Calculated properties

Within GGA-PBEsol, Au2AlSn in P-6m2 (-2.25% uniaxial strain along [0001], other dimensions held) (remark: without LO-TO splitting) is found to have a highest optical phonon frequency at Γ of 212 cm^-1.

Experimentally, Si (Fd-3m) has a highest zone-centre phonon of 520 cm⁻¹ (Raman scattering). Within GFN1-xTB (tight binding), 4H-elemental silicon (remark: without LO-TO splitting) is found to have a highest optical phonon frequency at Γ of 440 cm^-1.

AlBN2 in P3m1, trigonal (at 4 GPa) was studied in GGA-PBEsol (remark: without LO-TO splitting), where its highest optical phonon frequency at Γ equals 1034 cm^-1.

Within optB88-vdW, NbWSe2Te2 in P3m1 (remark: without LO-TO splitting) is found to have a highest optical phonon frequency at Γ of 277 cm^-1.

TaHf in P4/mmm, tetragonal was studied in MACE-MPA-0 (machine-learned potential) (remark: without LO-TO splitting), where its highest optical phonon frequency at Γ equals 85 cm^-1.

When In3P2Sb (alloy, F-43m) is measured, the highest zone-centre phonon is 295 cm⁻¹ (film, room-temperature Raman scattering). Within GGA-PBEsol, In3P2Sb in I-4m2, tetragonal (remark: without LO-TO splitting) is found to have a highest optical phonon frequency at Γ of 300 cm^-1.

ordered Hf0.5Zr0.5N in P4/mmm, tetragonal was studied in GGA-PBEsol (remark: without LO-TO splitting), where its highest optical phonon frequency at Γ equals 526 cm^-1.

Within r²SCAN, PtNa2O2 in Immm, orthorhombic (remark: without LO-TO splitting) is found to have a highest optical phonon frequency at Γ of 558 cm^-1.

A sheet of TaAsCl (+3.2% uniaxial strain along a shortest lattice vector) was studied in GGA-PBE (remark: doubtful: the cells may differ in a second way, such as a distortion that only some of them made, so their differences needn't come from the stated change; without LO-TO splitting), where its highest optical phonon frequency at Γ equals 303 cm^-1.

Within GGA-PBEsol, AlB2-type hafnium diboride (+0.8% [0001] uniaxial strain) (remark: without LO-TO splitting) is found to have a highest optical phonon frequency at Γ of 831 cm^-1.

Within MACE-MPA-0 (machine-learned potential), GaAlPN in Pm, monoclinic (remark: without LO-TO splitting) is found to have a highest optical phonon frequency at Γ of 556 cm^-1.

When CsO (Immm) at ambient pressure is measured, the highest zone-centre phonon is 742 cm⁻¹ (by Raman scattering). caesium peroxide in Immm, orthorhombic (at 1 GPa) was studied in GGA-PBE (remark: without LO-TO splitting), where its highest optical phonon frequency at Γ equals 798 cm^-1.

Within SevenNet-l3i5 (machine-learned potential), ordered AgGa0.5Al0.5O2 in P-3m1, trigonal (remark: without LO-TO splitting) is found to have a highest optical phonon frequency at Γ of 676 cm^-1.

Within MACE-MPA-0 (machine-learned potential), Ba3ZrHf2O9 in P-3m1 (remark: without LO-TO splitting) is found to have a highest optical phonon frequency at Γ of 746 cm^-1.

Within r²SCAN, bismuth scandium oxide in Pm-3m, cubic (at 5 GPa) (remark: without LO-TO splitting) is found to have a highest optical phonon frequency at Γ of 708 cm^-1.

Cu3AgO2 in R-3m, rhombohedral (at 4 GPa) was studied in GGA-PBEsol (remark: without LO-TO splitting), where its highest optical phonon frequency at Γ equals 640 cm^-1.

PtCo3Fe4 in Cmmm, orthorhombic was studied in PET-OMat-S (machine-learned potential) (remark: without LO-TO splitting), where its highest optical phonon frequency at Γ equals 274 cm^-1.

MoCrCd2O8 in I-4m2, tetragonal was studied in MACE-MPA-0 (machine-learned potential) (remark: without LO-TO splitting), where its highest optical phonon frequency at Γ equals 908 cm^-1.

Within MACE-MPA-0 (machine-learned potential), HfZr4VN6 in Pm (remark: without LO-TO splitting) is found to have a highest optical phonon frequency at Γ of 509 cm^-1.

PbSnSSe in Pmm2 was studied in GGA-PBE (remark: without LO-TO splitting), where its highest optical phonon frequency at Γ equals 159 cm^-1.

ordered Ta0.125Nb0.875N in Fmm2, orthorhombic was studied in PET-MAD-S 1.6 (machine-learned potential) (remark: without LO-TO splitting), where its highest optical phonon frequency at Γ equals 727 cm^-1.

Within GGA-PBE, AlGaAu in F-43m, cubic (remark: without LO-TO splitting) is found to have a highest optical phonon frequency at Γ of 223 cm^-1.

Within PET-MAD-S 1.6 (machine-learned potential), GeBiInSe4 in I-4m2, tetragonal (remark: without LO-TO splitting) is found to have a highest optical phonon frequency at Γ of 198 cm^-1.

Within PET-OMat-S (machine-learned potential), Fe2PtNi in P2/m (remark: without LO-TO splitting) is found to have a highest optical phonon frequency at Γ of 264 cm^-1.

Within GGA-PBE, RhMo in R-3m, rhombohedral (remark: without LO-TO splitting) is found to have a highest optical phonon frequency at Γ of 182 cm^-1.

Within WC, SnPdNi2 in F-43m, cubic (remark: without LO-TO splitting) is found to have a highest optical phonon frequency at Γ of 219 cm^-1.

Within GGA-PBEsol, ordered Ga0.5Al0.5P0.25As0.75 in P-4m2, tetragonal (biaxially strained by -1% in the (001) plane) (remark: without LO-TO splitting) is found to have a highest optical phonon frequency at Γ of 425 cm^-1.

Ga3PAsSb in Imm2 was studied in r²SCAN+D3(BJ) (remark: without LO-TO splitting), where its highest optical phonon frequency at Γ equals 344 cm^-1.

Within SevenNet-l3i5 (machine-learned potential), BiKF4 in R-3m, rhombohedral (remark: without LO-TO splitting) is found to have a highest optical phonon frequency at Γ of 418 cm^-1.

Within PET-OMat-S (machine-learned potential), Zr3Ag in Pm-3m (remark: without LO-TO splitting) is found to have a highest optical phonon frequency at Γ of 185 cm^-1.

Within EAM (force field), FePt2Ni in P-6m2 (remark: without LO-TO splitting) is found to have a highest optical phonon frequency at Γ of 265 cm^-1.

Within PET-OMat-S (machine-learned potential), BiYSbO4Br in I4/mmm, tetragonal (biaxially strained by -0.75% in the (001) plane) (remark: without LO-TO splitting) is found to have a highest optical phonon frequency at Γ of 557 cm^-1.